First-principles data

- Zn2ZrTiO6 (R3): GGA-PBE lattice constant a 5.278 Å, lattice constant c 14.12 Å, density 5.348 g/cm³, mean distance to the nearest neighbour 1.981 Å
- disilicon dinitride oxide (Cmc21), uniaxial [100] strain of -2%: GGA-PBE theoretical band gap 5.05 eV
- MgCdS2 (R3m), +1% biaxial strain in the (0001) plane: GGA-PBEsol hole mass (harmonic mean over directions) 0.454 m_e, energy relative to the unstrained cell 1.306 meV/atom, mean in-plane stress, positive in tension 0.999 GPa
- Ba2CdHgSe4 (Pmn21): GGA-PBEsol density 6.314 g/cm³, mean distance to the nearest neighbour 2.765 Å, lattice constant a 4.305 Å, lattice constant b 7.579 Å, lattice constant c 14.57 Å, mean distance from the Se site to its first shell of neighbours 2.635 Å
- HfZrS2Se2, sheet, -1% biaxial strain in its plane: optB86b-vdW energy relative to the unstrained cell 2.376 meV/atom, mean in-plane stress, positive in tension -0.931 N/m
- Sc2GeSb2Se7 (P-3m1), under biaxial strain of -1.5% in the (0001) plane: rev-vdW-DF2 energy relative to the unstrained cell 3.698 meV/atom, mean in-plane stress, positive in tension -1.556 GPa
- arsenopyrite-type RuSbS, uniaxial [010] strain of -0.75%: GGA-PBEsol hole mass (harmonic mean over directions) 0.592 m_e, energy relative to the unstrained cell 0.972 meV/atom, uniaxial stress, positive in tension -2.212 GPa
- ZrTi2SnO8 (Imm2): GGA-PBE density 5.090 g/cm³, mean distance to the nearest neighbour 1.984 Å, lattice constant a 6.709 Å, lattice constant b 6.770 Å, lattice constant c 6.230 Å, mean distance from the Zr site to its 6 nearest neighbours 2.098 Å
- RuNiCl6, 2D sheet, ε_biax = +0.5% in plane: MACE-MPA-0 (machine-learned potential) energy relative to the unstrained cell 0.273 meV/atom, mean in-plane stress, positive in tension 0.206 N/m
- Ti12In2TlSn (P-6m2): MACE-MPA-0 (machine-learned potential) lowest optical phonon at the zone centre (negative if imaginary) 65.89 cm⁻¹
- NbTaS2Se2 (P3m1), under biaxial strain of +3% in the (0001) plane, other dimensions fixed: r2SCAN meta-GGA density of states within about 0.2 eV of the Fermi level 0.849 states/eV per atom
- TaCo4Al (P-3m1), ferromagnetic order: GGA-PBE density of states within about 0.4 eV of the Fermi level 1.249 states/eV per atom, spin polarisation near the Fermi level -17.27 %, largest spin moment on one atom 1.001 μB
- tin(II) sulfide (Pnma), under biaxial strain of -0.8% in the (010) plane: HSE06 hybrid DFT (remark: doubtful: the k-points may have missed a band edge, or a crossing of bands) theoretical band gap 1.12 eV; vs measured: unstrained SnS (herzenbergite, Pnma): band gap 1.1 eV (indirect)
- Hf2TiNb3N6 (P3m1): SCAN density of states within about 0.4 eV of the Fermi level 0.390 states/eV per atom
- O3-sodium chromium oxide (R-3m), external pressure of 5 GPa: GGA-PBE largest spin moment on one atom 2.834 μB
- quartz (silicon dioxide) (P3221): HSE06@PBE theoretical band gap 7.54 eV; vs measured: optical gap 8.5 eV (the onset of absorption, not the exciton's peak, at 80 K, by optical absorption, on a single crystal)